First-principles data

r2SCAN run on AlAs (space group Pa-3), (001) surface, 3.5 Å film finished: mean nearest-neighbor separation = 2.390 angstrom, film thickness t from the outermost nuclear positions = 2.167 angstrom, smallest interatomic separation = 2.390 angstrom
BLYP run on D022 TiAl3 (space group I4/mmm) finished: mean density of states in a window of roughly ±0.2 eV centred on EF = 0.460 states/eV per atom, mean magnitude of the group velocity on the Fermi surface = 4.429 10⁵ m/s
PBE+D3(BJ) run on WMoS4 (space group C2/m), sheet, 2 layers finished: calculated band gap = 1.25 eV; vs measured: WMoS4 (alloy, P63/mmc): band gap = 2.2 eV (1 layer, 300 K, scanning tunnelling spectroscopy)
r2SCAN+D3(BJ) run on Hf2ZrS4Te2 (space group C2/m), sheet, 2 layers finished: mh* (harmonic average over directions) = 0.245 m₀
PET-MAD-S 1.6 (machine-learned potential) run on PbSiC2(11-20) (space group No. 160), 6.8 Å thick film finished: E_surf = 0.40 J/m2
RPBE run on rutile GeO2 (space group P42/mnm), (100) surface, 11.0 Å film finished: calculated min. direct gap = 2.380 eV; vs measured: bulk GeO2 (rutile, P42/mnm): band gap = 4.68 eV (10 K, optical absorption)
PBE run on Ti2NP(11-20) (space group No. 166), 6.4 Å thick film finished: E_surf = 1.65 J/m2
PBE run on Mo3InTe3(0001) (space group No. 176), 11.5 Å thick film finished: vacuum work function = 4.56 eV